Relaxed structures from a DFT study of interstitial Au in MoS2 (R3m)

They can include metastable forms and reference structures, such as a clean host or a free molecule. Learned potentials proposed many of the starting structures, and made any amorphous part.

A periodic cell (AuMo16S32, charge +1), relaxed in r2SCAN+rVV10 with forces of up to 0.28 eV/Å left:
49
Lattice="6.3508 -3.6667 -6.1949 0 7.3333 -6.1949 6.3508 3.6667 6.1949" pbc="T T T"
Mo 6.401 3.676 -12.284
S 6.366 3.658 -7.788
S 7.987 6.401 -7.742
S 11.114 6.394 -7.443
Mo 3.178 7.277 -6.255
Mo 6.346 7.278 -6.255
Mo 6.344 1.816 -6.246
Mo 4.762 4.565 -6.245
Mo 7.939 4.563 -6.201
Mo 11.113 4.502 -6.088
Mo 9.475 7.343 -6.09
S 4.762 0.92 -4.677
S 7.922 0.904 -4.69
S 3.196 3.638 -4.679
S 6.328 3.637 -4.679
S 4.763 6.387 -4.689
S 6.354 -1.783 -4.612
S 9.468 3.601 -4.614
S 1.653 6.369 -4.617
S 7.873 6.37 -4.617
S 11.113 6.395 -4.545
S 4.762 -0.95 -1.626
S 3.182 1.82 -1.582
S 6.342 1.82 -1.582
S 11.113 4.544 -1.594
S 1.571 4.572 -1.622
S 4.762 4.551 -1.582
S 7.953 4.572 -1.622
S 9.509 7.324 -1.593
S 9.545 1.77 -1.55
S 3.204 7.347 -1.545
S 6.319 7.347 -1.546
S 7.888 10.068 -1.547
Mo 1.552 2.752 -0.059
Mo 7.972 2.751 -0.059
Mo 3.141 5.494 -0.057
Mo 6.383 5.493 -0.057
Mo 9.531 5.483 -0.051
Mo 4.762 2.725 -0.009
Mo 11.113 2.729 -0.007
Mo 7.936 8.229 -0.006
S 3.023 1.731 1.481
S 6.5 1.732 1.482
S 7.953 4.571 1.505
S 4.762 4.717 1.482
S 9.521 1.882 1.582
S 6.407 7.267 1.581
Au 4.76 2.706 2.777
S 6.33 5.436 4.645

A periodic cell (AuMo16S32, charge -1), relaxed in r2SCAN+rVV10 with forces of up to 0.16 eV/Å left:
49
Lattice="6.3508 -3.6667 -6.1949 0 7.3333 -6.1949 6.3508 3.6667 6.1949" pbc="T T T"
Au 7.946 4.58 -9.193
S 4.779 0.946 -7.757
S 7.94 0.97 -7.761
S 4.805 6.393 -7.743
S 11.072 6.391 -7.746
S 6.292 3.637 -7.648
Mo 6.355 1.807 -6.143
Mo 9.526 1.806 -6.142
Mo 4.726 4.587 -6.148
Mo 7.941 4.588 -6.089
Mo 9.532 7.35 -6.144
Mo 6.348 7.352 -6.143
S 6.358 -1.836 -4.742
S 1.587 6.428 -4.732
S 4.74 0.879 -4.648
S 7.939 0.85 -4.622
S 3.127 3.664 -4.635
S 6.322 3.656 -4.576
S 9.559 3.655 -4.575
S 7.941 6.45 -4.562
S 4.703 6.451 -4.638
S 11.177 6.451 -4.637
S 3.192 1.846 -1.642
S 6.379 1.807 -1.574
S 9.503 1.807 -1.572
S 4.751 4.613 -1.562
S 7.94 4.578 -1.575
S 6.332 7.323 -1.578
S 9.548 7.322 -1.579
S 7.94 -0.853 -1.466
S 3.238 7.302 -1.449
Mo 3.161 -0.002 -0.088
Mo 1.589 2.757 -0.086
Mo 4.795 2.752 -0.078
Mo 11.088 2.751 -0.077
Mo 7.941 8.229 -0.071
Mo 7.941 2.745 -0.01
Mo 6.361 5.499 -0.013
Mo 9.521 5.499 -0.014
Mo 4.803 8.254 0.048
S 3.173 1.834 1.454
S 4.792 4.543 1.547
S 7.941 4.583 1.543
S 6.344 1.866 1.564
S 9.538 1.865 1.563
S 6.405 7.33 1.559
S 7.939 2.725 4.534
S 6.338 5.512 4.552
Mo 6.367 3.663 6.106

A periodic cell (AuMo16S32, atomic moments summing to 0.8 μB), relaxed in r2SCAN+rVV10 with forces of up to 0.15 eV/Å left:
49
Lattice="6.3508 -3.6667 -6.1949 0 7.3333 -6.1949 6.3508 3.6667 6.1949" pbc="T T T"
Au 7.943 4.574 -9.173
S 4.768 0.936 -7.757
S 7.94 0.963 -7.759
S 4.802 6.394 -7.753
S 11.078 6.394 -7.754
S 6.275 3.626 -7.66
Mo 6.349 1.805 -6.153
Mo 9.532 1.804 -6.153
Mo 4.729 4.59 -6.154
Mo 6.335 7.354 -6.153
Mo 9.545 7.353 -6.153
Mo 7.941 4.585 -6.119
S 6.36 -1.837 -4.744
S 1.589 6.426 -4.74
S 4.744 0.887 -4.638
S 7.94 0.855 -4.632
S 3.139 3.662 -4.633
S 6.329 3.656 -4.595
S 9.551 3.657 -4.595
S 4.708 6.448 -4.637
S 7.94 6.442 -4.59
S 11.173 6.448 -4.636
S 3.199 1.847 -1.633
S 6.372 1.819 -1.568
S 9.51 1.819 -1.567
S 4.762 4.603 -1.563
S 7.94 4.58 -1.561
S 6.339 7.322 -1.569
S 9.542 7.321 -1.57
S 7.94 -0.832 -1.472
S 3.255 7.292 -1.464
Mo 3.174 -0.003 -0.087
Mo 1.589 2.756 -0.088
Mo 4.79 2.758 -0.054
Mo 11.092 2.757 -0.054
Mo 7.941 8.225 -0.053
Mo 7.94 2.745 -0.004
Mo 6.356 5.498 -0.004
Mo 9.525 5.499 -0.005
Mo 4.801 8.257 0.04
S 3.17 1.831 1.452
S 6.342 1.861 1.563
S 9.539 1.861 1.563
S 4.786 4.553 1.557
S 7.941 4.582 1.551
S 6.391 7.329 1.562
S 7.94 2.722 4.556
S 6.331 5.513 4.562
Mo 6.355 3.664 6.107

A periodic cell (AuMo16S32, charge +1), relaxed in r2SCAN+rVV10 with forces of up to 0.35 eV/Å left:
49
Lattice="6.3508 -3.6667 -6.1949 0 7.3333 -6.1949 6.3508 3.6667 6.1949" pbc="T T T"
S 6.299 3.686 -7.777
S 9.495 3.687 -7.755
S 7.917 0.94 -7.732
Mo 6.323 -3.639 -6.153
Mo 7.915 -0.925 -6.195
Mo 3.151 1.85 -6.152
Mo 6.297 1.869 -6.202
Mo 9.502 1.861 -6.181
Mo 4.727 4.602 -6.204
Mo 7.869 4.626 -6.227
Mo 4.785 -0.868 -6.027
Mo 9.496 7.294 -6.049
S 7.795 0.879 -4.666
S 6.311 3.697 -4.652
S 9.496 3.879 -4.702
S 6.385 -1.835 -4.558
S 4.742 1.005 -4.559
S 3.144 3.711 -4.635
S 1.577 6.423 -4.634
S 4.715 6.424 -4.635
S 7.849 6.394 -4.581
S 11.144 6.395 -4.58
Au 9.568 1.984 -3.354
S 3.141 1.846 -1.567
S 6.341 7.358 -1.587
S 4.745 -0.881 -1.545
S 7.931 -0.85 -1.513
S 11.063 -0.846 -1.511
S 6.363 1.867 -1.499
S 12.629 1.872 -1.49
S 4.728 4.605 -1.543
S 7.931 4.559 -1.5
S 11.07 4.556 -1.493
S 9.496 7.331 -1.549
S 9.493 1.851 -1.185
Mo 3.145 0.021 0
Mo 6.319 0.024 0.038
Mo 4.729 2.735 -0.008
Mo 6.354 5.537 -0.017
Mo 4.772 8.294 -0.035
Mo 7.913 8.27 -0.011
Mo 7.859 2.798 0.159
S 4.873 4.53 1.523
S 6.329 7.362 1.538
S 3.147 1.842 1.562
S 6.258 1.828 1.628
S 7.904 4.673 1.629
S 9.493 1.844 1.706
S 7.894 2.789 4.65

A periodic cell (AuMo16S32, charge +1), relaxed in r2SCAN+rVV10 with forces of up to 0.22 eV/Å left:
49
Lattice="6.3508 -3.6667 -6.1949 0 7.3333 -6.1949 6.3508 3.6667 6.1949" pbc="T T T"
S 6.352 -1.676 -7.693
S 4.775 0.937 -7.736
S 7.925 0.935 -7.735
S 3.189 3.68 -7.74
S 6.35 3.673 -7.72
S 9.507 3.677 -7.737
S 1.707 6.359 -7.702
S 4.768 6.406 -7.744
S 7.931 6.406 -7.741
S 10.979 6.354 -7.697
Mo 6.348 -3.656 -6.19
Mo 4.741 -0.882 -6.158
Mo 7.963 -0.883 -6.157
Mo 6.349 1.841 -6.163
Mo 3.192 1.853 -6.205
Mo 9.506 1.852 -6.201
Mo 1.594 4.563 -6.164
Mo 4.763 4.59 -6.17
Mo 7.934 4.59 -6.167
Mo 11.101 4.561 -6.161
Mo 6.349 7.319 -6.211
Mo 9.488 7.349 -6.162
S 6.349 -1.829 -4.628
S 4.748 0.942 -4.611
S 7.949 0.941 -4.609
S 3.179 3.663 -4.615
S 6.348 3.677 -4.608
S 9.517 3.66 -4.611
S 1.584 6.43 -4.636
S 4.779 6.428 -4.617
S 7.916 6.427 -4.614
S 11.113 6.428 -4.633
S 3.145 1.828 -1.563
S 6.352 1.81 -1.61
S 9.556 1.827 -1.559
S 4.732 4.609 -1.606
S 7.966 4.61 -1.607
S 6.347 7.376 -1.562
Mo 4.759 2.754 -0.076
Mo 7.942 2.755 -0.075
Mo 6.35 5.519 -0.076
Mo 3.207 0.015 0.027
S 6.352 1.856 1.467
S 4.785 4.581 1.468
S 7.918 4.585 1.471
S 3.223 1.864 1.561
S 9.479 1.868 1.561
S 6.348 7.299 1.558
Au 6.329 3.662 3.291

A periodic cell (AuMo16S32, atomic moments summing to 0.9 μB), relaxed in r2SCAN+rVV10:
49
Lattice="6.3508 -3.6667 -6.1949 0 7.3333 -6.1949 6.3508 3.6667 6.1949" pbc="T T T"
S 9.496 3.712 -7.759
S 6.363 3.718 -7.745
S 7.909 6.436 -7.417
Mo 6.307 1.859 -6.261
Mo 4.739 4.599 -6.204
Mo 11.094 4.598 -6.202
Mo 7.955 4.52 -6.098
Mo 9.582 7.365 -6.094
S 6.201 -1.9 -4.72
S 4.744 0.936 -4.689
S 7.933 1.091 -4.735
S 3.147 3.666 -4.677
S 1.573 6.417 -4.69
S 6.287 3.644 -4.628
S 9.579 3.634 -4.61
S 4.683 6.397 -4.608
S 7.915 6.429 -4.562
S 11.164 6.399 -4.607
Au 7.943 -0.894 -3.402
S 4.782 -0.905 -1.565
S 11.056 -0.902 -1.559
S 6.357 1.814 -1.565
S 9.502 1.805 -1.554
S 3.164 1.851 -1.586
S 1.582 4.591 -1.59
S 4.772 4.604 -1.633
S 7.932 4.576 -1.595
S 11.09 4.601 -1.63
S 6.323 7.36 -1.591
S 9.53 7.354 -1.6
Mo 3.169 -0.035 -0.057
Mo 4.802 2.787 -0.061
Mo 11.078 2.78 -0.06
Mo 3.212 5.535 -0.066
Mo 6.347 5.511 -0.056
Mo 9.518 5.517 -0.055
Mo 7.938 8.255 -0.052
Mo 1.575 2.761 -0.027
Mo 7.924 2.758 -0.014
Mo 6.247 0.065 0.098
S 3.315 1.769 1.472
S 4.771 4.606 1.506
S 7.932 4.615 1.508
S 6.36 7.336 1.51
S 6.339 1.919 1.585
S 9.52 1.909 1.576
S 7.925 2.752 4.577
S 6.345 5.513 4.607
Mo 6.33 3.641 6.135

A periodic cell (AuMo16S32, charge +1), relaxed in r2SCAN+rVV10 with forces of up to 0.20 eV/Å left:
49
Lattice="6.3508 -3.6667 -6.1949 0 7.3333 -6.1949 6.3508 3.6667 6.1949" pbc="T T T"
Au 7.937 4.566 -9.112
S 7.94 0.953 -7.766
S 4.795 6.399 -7.765
S 11.086 6.4 -7.766
S 6.226 3.599 -7.704
Mo 3.175 1.83 -6.176
Mo 6.343 1.803 -6.171
Mo 4.73 4.59 -6.17
Mo 7.94 4.584 -6.197
S 6.374 -1.843 -4.739
S 1.59 6.433 -4.739
S 4.758 0.9 -4.622
S 7.941 0.868 -4.647
S 3.158 3.667 -4.622
S 6.353 3.669 -4.641
S 9.528 3.669 -4.642
S 4.717 6.441 -4.643
S 7.941 6.413 -4.638
S 11.165 6.441 -4.644
S 3.208 1.85 -1.618
S 6.366 1.842 -1.552
S 9.516 1.842 -1.552
S 4.781 4.587 -1.553
S 11.099 4.587 -1.552
S 6.358 7.315 -1.554
S 9.523 7.315 -1.554
S 7.94 -0.777 -1.51
S 7.941 4.58 -1.534
S 3.303 7.266 -1.511
Mo 3.181 -0.004 -0.086
Mo 1.59 2.758 -0.089
Mo 6.329 0.023 0.027
Mo 9.552 0.023 0.026
Mo 7.941 2.747 0.021
Mo 4.784 2.76 -0.019
Mo 11.097 2.76 -0.019
Mo 3.187 5.47 0.023
Mo 6.355 5.497 0.018
Mo 7.94 8.226 -0.022
Mo 4.8 8.257 0.023
S 3.156 1.824 1.457
S 6.34 1.847 1.573
S 9.541 1.847 1.573
S 4.772 4.567 1.572
S 7.94 4.582 1.578
S 6.371 7.334 1.572
S 7.941 2.714 4.576
S 6.322 5.516 4.577
Mo 6.349 3.662 6.108

A periodic cell (AuMo16S32, atomic moments summing to 0.9 μB), relaxed in r2SCAN+rVV10:
49
Lattice="6.3508 -3.6667 -6.1949 0 7.3333 -6.1949 6.3508 3.6667 6.1949" pbc="T T T"
Mo 6.415 3.665 -12.286
S 6.365 3.655 -7.791
S 7.967 6.396 -7.753
S 11.093 6.401 -7.412
Mo 3.163 7.275 -6.252
Mo 6.352 1.817 -6.247
Mo 4.772 4.557 -6.243
Mo 7.923 4.565 -6.199
Mo 6.354 7.268 -6.246
Mo 9.432 7.366 -6.091
S 4.766 0.915 -4.684
S 7.928 0.902 -4.686
S 3.194 3.636 -4.682
S 6.33 3.632 -4.673
S 4.757 6.385 -4.687
S 6.353 -1.791 -4.617
S 9.471 3.61 -4.623
S 1.646 6.365 -4.605
S 7.868 6.363 -4.603
S 11.1 6.396 -4.557
S 4.76 -0.947 -1.613
S 3.179 1.814 -1.585
S 6.349 1.82 -1.581
S 9.541 1.78 -1.561
S 11.116 4.543 -1.592
S 1.574 4.568 -1.627
S 4.768 4.558 -1.584
S 7.956 4.571 -1.629
S 6.329 7.344 -1.56
S 9.508 7.327 -1.587
S 7.889 10.065 -1.556
S 3.197 7.35 -1.543
Mo 1.56 2.747 -0.058
Mo 7.988 2.755 -0.057
Mo 3.142 5.491 -0.06
Mo 6.398 5.502 -0.061
Mo 9.532 5.477 -0.053
Mo 4.758 2.727 -0.022
Mo 11.108 2.724 -0.011
Mo 7.927 8.231 -0.004
Mo 4.79 8.152 0.102
S 3.029 1.732 1.478
S 6.5 1.739 1.478
S 7.957 4.574 1.51
S 4.769 4.721 1.466
S 9.524 1.888 1.59
S 6.414 7.267 1.59
Au 4.761 2.726 2.797
S 6.334 5.438 4.644

A periodic cell (AuMo32S64, atomic moments summing to 0.8 μB), relaxed in r2SCAN+rVV10:
97
Lattice="-12.7017 0 0 -6.3508 -11 0 -6.3508 -3.6667 12.3898" pbc="T T T"
Mo -19.047 -10.993 0.059
Mo -15.882 -10.995 0.059
Mo -12.721 -10.981 0.101
Mo -9.507 -10.979 0.101
Mo -17.466 -8.253 0.058
Mo -14.29 -8.247 0.066
Mo -11.114 -8.245 0.068
Mo -7.939 -8.247 0.065
Mo -15.869 -5.52 0.1
Mo -12.701 -5.498 0.067
Mo -9.528 -5.498 0.068
Mo -6.36 -5.522 0.1
Mo -14.264 -2.742 0.101
Mo -11.114 -2.748 0.066
Mo -7.965 -2.742 0.101
Mo -4.763 -2.749 0.106
S -15.883 -9.167 1.611
S -6.346 -9.166 1.612
S -12.707 -9.147 1.633
S -9.521 -9.146 1.634
S -14.277 -6.427 1.632
S -11.115 -6.414 1.616
S -7.952 -6.428 1.633
S -4.763 -6.441 1.64
S -12.684 -3.67 1.634
S -9.546 -3.67 1.634
S -6.358 -3.669 1.643
S -3.169 -3.669 1.645
S -11.114 -0.909 1.612
S -7.963 -0.9 1.642
S -4.763 -0.907 1.643
S -1.563 -0.9 1.642
S -11.113 -8.269 4.531
S -12.719 -5.487 4.531
S -9.507 -5.486 4.531
S -19.042 -10.992 4.607
S -15.886 -10.992 4.607
S -12.719 -11.011 4.574
S -9.509 -11.011 4.574
S -17.464 -8.258 4.607
S -14.319 -8.265 4.57
S -7.908 -8.265 4.569
S -15.897 -5.505 4.572
S -6.33 -5.504 4.573
S -14.293 -2.727 4.572
S -11.113 -2.713 4.569
S -7.934 -2.727 4.573
S -4.763 -2.747 4.593
Mo -14.288 -10.082 6.145
Mo -11.116 -10.105 6.091
Mo -7.94 -10.081 6.144
Mo -15.877 -7.327 6.144
Mo -12.709 -7.334 6.072
Mo -9.519 -7.334 6.072
Mo -6.352 -7.328 6.144
Mo -14.311 -4.571 6.092
Mo -11.114 -4.572 6.073
Mo -7.919 -4.569 6.093
Mo -4.763 -4.581 6.138
Mo -12.703 -1.832 6.144
Mo -9.525 -1.832 6.144
Mo -6.352 -1.83 6.139
Mo -3.175 -1.83 6.138
Mo -17.465 -10.081 6.168
S -11.114 -8.25 7.613
S -12.703 -5.498 7.614
S -9.525 -5.498 7.615
S -19.062 -11.004 7.713
S -15.868 -11.004 7.713
S -12.69 -10.996 7.69
S -9.54 -10.995 7.686
S -17.465 -8.235 7.712
S -14.268 -8.234 7.681
S -7.96 -8.235 7.681
S -15.87 -5.488 7.689
S -6.358 -5.488 7.688
S -14.294 -2.761 7.687
S -11.115 -2.773 7.681
S -7.934 -2.759 7.689
S -4.763 -2.747 7.697
Au -11.115 -6.417 9.417
S -22.226 -12.83 10.891
S -19.056 -12.832 10.908
S -15.873 -12.831 10.907
S -12.703 -12.83 10.889
S -20.642 -10.084 10.906
S -17.465 -10.08 10.899
S -14.288 -10.084 10.906
S -11.114 -10.075 10.916
S -19.05 -7.327 10.906
S -15.879 -7.328 10.906
S -17.464 -4.583 10.89
S -14.285 -4.584 10.916
S -7.941 -4.583 10.917
S -12.786 -7.379 10.956
S -9.442 -7.377 10.955
S -11.112 -4.485 10.957

A periodic cell (AuMo32S64, charge +1), relaxed in r2SCAN+rVV10:
97
Lattice="-12.7017 0 0 -6.3508 -11 0 -6.3508 -3.6667 12.3898" pbc="T T T"
Mo -14.289 -8.254 0.044
Mo -9.527 -5.504 0.046
Mo -6.35 -5.505 0.047
Mo -7.939 -2.752 0.047
Mo -15.871 -11.005 0.066
Mo -12.708 -11.005 0.066
Mo -7.939 -8.256 0.09
Mo -17.462 -8.248 0.066
Mo -11.116 -8.248 0.066
Mo -15.881 -5.509 0.067
Mo -12.697 -5.509 0.066
Mo -11.116 -2.752 0.09
Mo -4.761 -2.752 0.09
Mo -19.006 -10.977 0.182
Mo -9.572 -10.977 0.182
Mo -14.289 -2.807 0.182
S -15.865 -9.163 1.607
S -12.714 -9.163 1.607
S -14.289 -6.435 1.607
S -11.107 -6.416 1.611
S -7.939 -6.402 1.607
S -4.77 -6.417 1.611
S -9.51 -3.68 1.607
S -6.367 -3.68 1.607
S -7.939 -0.928 1.611
S -9.545 -9.117 1.669
S -6.333 -9.118 1.669
S -12.665 -3.712 1.67
S -3.212 -3.712 1.67
S -11.059 -0.931 1.669
S -4.818 -0.931 1.669
S -1.588 -0.92 1.722
S -19.055 -11.004 4.59
S -15.877 -10.986 4.577
S -12.703 -10.986 4.577
S -9.524 -11.003 4.59
S -17.45 -8.261 4.577
S -14.29 -8.253 4.598
S -11.129 -8.261 4.577
S -7.939 -8.273 4.567
S -15.863 -5.512 4.577
S -12.717 -5.512 4.577
S -9.514 -5.496 4.597
S -6.364 -5.496 4.597
S -14.289 -2.75 4.59
S -7.939 -2.768 4.597
S -11.131 -2.743 4.567
S -4.746 -2.742 4.566
Mo -17.466 -10.087 6.138
Mo -14.29 -10.085 6.146
Mo -11.113 -10.087 6.137
Mo -7.939 -10.09 6.142
Mo -9.531 -7.368 6.113
Mo -6.346 -7.368 6.113
Mo -15.877 -7.337 6.145
Mo -12.703 -7.337 6.145
Mo -14.29 -4.585 6.137
Mo -11.144 -4.574 6.113
Mo -4.734 -4.574 6.112
Mo -12.706 -1.834 6.141
Mo -9.551 -1.817 6.113
Mo -6.326 -1.817 6.113
Mo -3.172 -1.834 6.141
Mo -7.939 -4.586 6.172
S -19.055 -11.004 7.7
S -15.89 -10.997 7.693
S -12.689 -10.997 7.693
S -9.525 -11.004 7.7
S -17.466 -8.267 7.693
S -14.29 -8.252 7.705
S -11.114 -8.267 7.693
S -7.939 -8.256 7.686
S -9.672 -5.586 7.664
S -6.206 -5.586 7.663
S -15.865 -5.495 7.692
S -12.714 -5.495 7.692
S -14.29 -2.751 7.699
S -11.117 -2.751 7.686
S -4.76 -2.751 7.685
S -7.938 -2.588 7.664
Au -7.94 -4.594 9.01
S -15.875 -12.867 10.943
S -12.704 -12.867 10.943
S -22.235 -12.841 10.888
S -19.046 -12.841 10.888
S -20.64 -10.078 10.889
S -17.469 -10.089 10.887
S -14.29 -10.107 10.893
S -11.11 -10.089 10.888
S -19.077 -7.32 10.944
S -15.895 -7.327 10.892
S -12.684 -7.327 10.893
S -9.502 -7.32 10.944
S -17.492 -4.574 10.943
S -14.289 -4.582 10.887
S -11.087 -4.574 10.944
S -7.939 -4.587 11.198

A periodic cell (AuMo16S32, charge +1), relaxed in r2SCAN+rVV10 with forces of up to 0.29 eV/Å left:
49
Lattice="6.3508 -3.6667 -6.1949 0 7.3333 -6.1949 6.3508 3.6667 6.1949" pbc="T T T"
S 6.353 3.655 -7.782
S 4.775 6.391 -7.772
S 4.77 1.068 -7.719
Mo 7.935 4.576 -6.263
Mo 6.391 1.84 -6.193
Mo 4.781 4.563 -6.211
Mo 3.195 7.308 -6.217
Mo 6.369 7.311 -6.231
Mo 9.539 7.291 -6.23
S 9.548 3.644 -4.78
S 6.365 -1.857 -4.67
S 4.776 0.895 -4.664
S 8 0.917 -4.671
S 3.179 3.666 -4.654
S 6.385 3.671 -4.657
S 11.119 6.349 -4.692
S 1.612 6.379 -4.658
S 4.787 6.401 -4.662
S 7.956 6.391 -4.679
Au 11.266 2.828 -2.962
S 4.771 4.529 -1.661
S 3.157 7.321 -1.66
S 6.394 7.327 -1.657
S 7.942 -0.931 -1.606
S 3.192 1.795 -1.592
S 6.367 1.797 -1.608
S 9.454 1.767 -1.57
S 1.569 4.546 -1.597
S 7.987 4.554 -1.615
S 9.552 7.325 -1.586
S 0.15 1.731 -1.534
Mo 4.783 2.702 -0.073
Mo 3.189 5.471 -0.117
Mo 6.368 5.464 -0.131
Mo 4.769 8.237 -0.136
Mo 7.979 8.242 -0.059
Mo 1.636 2.732 -0.006
Mo 7.933 2.734 -0.034
Mo 11.134 2.733 -0.031
Mo 9.512 5.51 0.001
Mo 6.377 10.941 -0.009
S 4.778 4.555 1.416
S 6.344 7.301 1.391
S 3.219 1.811 1.531
S 6.36 1.813 1.515
S 9.543 1.813 1.507
S 7.902 4.574 1.509
S 7.97 2.732 4.604
S 4.787 2.764 4.575

A periodic cell (AuMo16S32, charge +1), relaxed in HSE06 with forces of up to 0.30 eV/Å left:
49
Lattice="6.3508 -3.6667 -6.1949 0 7.3333 -6.1949 6.3508 3.6667 6.1949" pbc="T T T"
Mo 6.401 3.676 -12.284
S 6.365 3.658 -7.768
S 7.986 6.402 -7.723
S 11.113 6.395 -7.424
Mo 3.179 7.277 -6.255
Mo 6.347 7.277 -6.255
Mo 6.344 1.815 -6.246
Mo 4.763 4.564 -6.245
Mo 7.939 4.562 -6.201
Mo 11.113 4.502 -6.088
Mo 9.476 7.342 -6.09
S 4.762 0.92 -4.696
S 7.922 0.904 -4.709
S 3.196 3.638 -4.698
S 6.328 3.637 -4.698
S 4.763 6.387 -4.708
S 6.354 -1.783 -4.631
S 9.468 3.601 -4.633
S 1.653 6.369 -4.636
S 7.873 6.37 -4.636
S 11.113 6.395 -4.564
S 4.762 -0.949 -1.607
S 3.181 1.821 -1.563
S 6.342 1.821 -1.563
S 11.113 4.545 -1.575
S 1.57 4.573 -1.603
S 4.761 4.552 -1.563
S 7.953 4.573 -1.603
S 9.509 7.325 -1.574
S 9.544 1.771 -1.531
S 3.204 7.348 -1.526
S 6.319 7.348 -1.526
S 7.887 10.069 -1.528
Mo 1.552 2.751 -0.059
Mo 7.972 2.751 -0.059
Mo 3.142 5.493 -0.057
Mo 6.383 5.492 -0.057
Mo 9.532 5.482 -0.051
Mo 4.762 2.724 -0.009
Mo 11.113 2.728 -0.007
Mo 7.936 8.228 -0.006
S 3.023 1.731 1.462
S 6.5 1.732 1.463
S 7.953 4.571 1.486
S 4.762 4.717 1.463
S 9.521 1.882 1.563
S 6.407 7.267 1.562
Au 4.76 2.706 2.777
S 6.33 5.436 4.664

A periodic cell (AuMo16S32, net moment 1 μB), relaxed in HSE06:
49
Lattice="6.3508 -3.6667 -6.1949 0 7.3333 -6.1949 6.3508 3.6667 6.1949" pbc="T T T"
Au 7.942 4.573 -9.172
S 4.764 0.935 -7.735
S 7.94 0.962 -7.741
S 3.188 3.653 -7.745
S 4.798 6.396 -7.736
S 11.081 6.395 -7.738
S 6.269 3.625 -7.644
Mo 6.349 1.799 -6.154
Mo 9.532 1.799 -6.153
Mo 4.724 4.592 -6.158
Mo 9.554 7.355 -6.157
Mo 7.943 4.58 -6.124
S 6.356 -1.834 -4.767
S 1.589 6.424 -4.762
S 4.745 0.887 -4.656
S 7.94 0.859 -4.652
S 4.711 6.445 -4.658
S 11.17 6.445 -4.657
S 3.141 3.662 -4.649
S 6.328 3.656 -4.619
S 9.553 3.656 -4.618
S 7.94 6.443 -4.618
S 3.199 1.849 -1.61
S 7.939 -0.827 -1.454
S 6.371 1.822 -1.548
S 9.509 1.822 -1.546
S 4.764 4.602 -1.54
S 7.94 4.581 -1.538
S 6.341 7.32 -1.549
S 3.26 7.29 -1.449
Mo 3.18 -0.003 -0.086
Mo 1.589 2.761 -0.087
Mo 6.327 0.023 0.038
Mo 7.94 2.747 -0.002
Mo 4.794 2.756 -0.05
Mo 11.09 2.756 -0.049
Mo 6.358 5.497 -0.001
Mo 9.523 5.498 -0.001
Mo 7.942 8.22 -0.05
Mo 4.806 8.259 0.037
S 3.173 1.834 1.429
S 6.344 1.86 1.545
S 9.537 1.859 1.544
S 4.785 4.553 1.539
S 7.941 4.582 1.535
S 6.39 7.329 1.544
S 7.94 2.723 4.58
S 6.329 5.515 4.584
Mo 6.35 3.664 6.108

A periodic cell (AuMo16S32, charge -1), relaxed in HSE06:
49
Lattice="6.3508 -3.6667 -6.1949 0 7.3333 -6.1949 6.3508 3.6667 6.1949" pbc="T T T"
Au 7.946 4.58 -9.193
S 3.197 3.656 -7.755
S 4.779 0.946 -7.738
S 7.939 0.971 -7.742
S 4.804 6.394 -7.724
S 11.072 6.391 -7.727
S 6.291 3.638 -7.629
Mo 6.356 1.806 -6.143
Mo 9.526 1.805 -6.142
Mo 4.726 4.587 -6.148
Mo 7.942 4.587 -6.089
Mo 9.532 7.349 -6.144
Mo 6.348 7.351 -6.143
S 6.358 -1.836 -4.761
S 1.587 6.428 -4.751
S 4.74 0.879 -4.667
S 3.127 3.664 -4.654
S 4.703 6.451 -4.657
S 11.177 6.451 -4.656
S 7.94 0.85 -4.641
S 6.322 3.656 -4.595
S 9.559 3.655 -4.594
S 7.941 6.45 -4.581
S 3.191 1.846 -1.623
S 6.379 1.808 -1.555
S 9.503 1.807 -1.553
S 7.94 4.578 -1.556
S 6.332 7.324 -1.558
S 4.75 4.613 -1.543
S 7.939 -0.852 -1.447
S 3.238 7.303 -1.43
Mo 3.161 -0.003 -0.088
Mo 1.59 2.756 -0.086
Mo 4.796 2.751 -0.078
Mo 11.089 2.751 -0.077
Mo 7.941 8.228 -0.071
Mo 7.941 2.745 -0.01
Mo 6.361 5.498 -0.013
Mo 9.521 5.499 -0.014
Mo 4.804 8.253 0.048
S 3.173 1.834 1.435
S 6.344 1.866 1.545
S 9.538 1.865 1.544
S 4.792 4.543 1.528
S 7.941 4.583 1.524
S 6.405 7.33 1.54
S 7.939 2.725 4.553
S 6.337 5.513 4.571
Mo 6.367 3.663 6.106

A periodic cell (AuMo16S32, charge +1), relaxed in DD-RSH-CAM with forces of up to 0.10 eV/Å left:
49
Lattice="6.3508 -3.6667 -6.1949 0 7.3333 -6.1949 6.3508 3.6667 6.1949" pbc="T T T"
Mo 6.4 3.674 -12.279
S 6.366 3.659 -7.766
S 7.985 6.402 -7.721
S 11.113 6.397 -7.412
Mo 3.177 7.274 -6.255
Mo 6.348 7.275 -6.255
Mo 6.345 1.814 -6.247
Mo 4.763 4.563 -6.244
Mo 7.94 4.563 -6.198
Mo 11.113 4.505 -6.084
Mo 9.476 7.341 -6.085
S 4.762 0.918 -4.698
S 7.923 0.904 -4.713
S 3.195 3.636 -4.698
S 6.329 3.636 -4.698
S 4.762 6.385 -4.709
S 6.356 -1.783 -4.632
S 9.469 3.601 -4.633
S 1.653 6.37 -4.634
S 7.872 6.37 -4.634
S 11.113 6.396 -4.555
S 4.762 -0.951 -1.606
S 3.18 1.818 -1.567
S 6.343 1.818 -1.567
S 11.112 4.543 -1.574
S 1.571 4.573 -1.604
S 4.761 4.556 -1.567
S 7.952 4.572 -1.604
S 9.508 7.325 -1.571
S 9.544 1.769 -1.529
S 3.203 7.351 -1.525
S 6.32 7.35 -1.525
S 7.888 10.069 -1.526
Mo 1.552 2.748 -0.061
Mo 7.973 2.748 -0.061
Mo 3.142 5.497 -0.06
Mo 6.384 5.496 -0.06
Mo 9.531 5.481 -0.052
Mo 4.762 2.728 -0.019
Mo 11.113 2.726 -0.006
Mo 7.936 8.229 -0.004
S 3.027 1.734 1.451
S 6.496 1.734 1.452
S 7.952 4.57 1.482
S 4.762 4.718 1.452
S 9.519 1.882 1.562
S 6.406 7.268 1.561
Au 4.76 2.71 2.794
S 6.33 5.435 4.666
